Calculated properties

Crystal, Space group, Case, Method, Remark, Result, observed
tetragonal SrPdP, "I4₁md, tetragonal", -1% uniaxial strain along [100], HSE12, -, "near-Fermi-level density of states (DOS, window half-width ≈ 0.2 eV) 0.313 states/eV per atom; strain-induced change in total energy 0.677 meV atom⁻¹; uniaxial stress (+ tensile, − compressive) -0.937 GPa", -
monoclinic ordered Mg₀.₆Zn₀.₄Se, "C2/m, monoclinic", -, DFT-r2SCAN, -, ⟨d⟩ from the Se site to its 6 NNs 2.707 angstrom, -
rhombohedral CoNi₂Cu₃Sn₆, "R3̄, rhombohedral", -, DFT-HSE06, -, calculated band gap 0.00 eV, -
cubic MgYPt₄, "F4̄3m, cubic", -, mBEEF, -, heat of formation -1.07 eV atom⁻¹, -
tetragonal CuNb₂Sb₃, "P4̄m2, tetragonal", -0.75% uniaxial strain along [001], rev-vdW-DF2, -, "near-Fermi-level density of states (DOS, window half-width ≈ 0.2 eV) 0.571 states/eV per atom; strain-induced change in total energy 0.617 meV atom⁻¹; uniaxial stress (+ tensile, − compressive) -1.440 GPa", -
rhombohedral V₂CGe, "R3m, rhombohedral", -, DFT-HSE06, -, "near-Fermi-level density of states (DOS, window half-width ≈ 0.2 eV) 0.451 states/eV per atom; average electron speed at the Fermi level 3.113 10⁵ m/s", -
tetragonal Na₂CuAsTe₄, "I4̄2m, tetragonal", -, r²SCAN+SOC, doubtful: it includes the strain energy of another functional's geometry, heat of formation -0.30 eV atom⁻¹, -
tetragonal Na₄OBr₂, "I4/mmm, tetragonal", -, DFT-PBEsol, -, average volume per atom 21.5 A^3/atom, volume 21.77 Å³/atom (diffraction)
monoclinic Li₃H₃I₂ClBr₃, "Cm, monoclinic", +0.5% biaxial strain in the (001) plane, DFT-r2SCAN, -, lowest q = 0 optical phonon frequency ν_opt (minus sign if imaginary) 29.68 cm-1; mean electronic dielectric constant ε∞ 2.797; directionally averaged long-wavelength refractive index 1.673, -
thortveitite-type yttrium disilicate, -, -0.75% biaxial strain in the (100) plane, DFT-PBEsol, -, static dielectric constant 9.2, -
K2MgGeTe4, I-42m, on the lattice of K2MgSnTe4, vdW-DF2, -, calculated min. direct gap 0.456 eV, -
Ga3AlSb2P2, Cmm2, -, HISS, -, calculated min. direct gap 1.240 eV, -
Li2MgZnAs2, P-4m2, 1 + 1 superlattice, MS-PBEl, -, average volume per atom 18.7 A^3/atom, -
SrSnSe2, Cm, -, DFT (LDA), doubtful: the gap is so narrow that the bands may be inverted, harmonic average of the effective mass of holes over crystal directions 0.103 m_e, -
tetragonal ordered In₀.₅Al₀.₂₅Ga₀.₂₅Te, "I4̄2m, tetragonal", -, DFT-r2SCAN, -, "near-Fermi-level density of states (DOS, window half-width ≈ 0.2 eV) 0.140 states/eV per atom", -
tetragonal tin disulfide, "I4/mcm, tetragonal", -, DFT-r2SCAN, -, average volume per atom 22.6 A^3/atom, -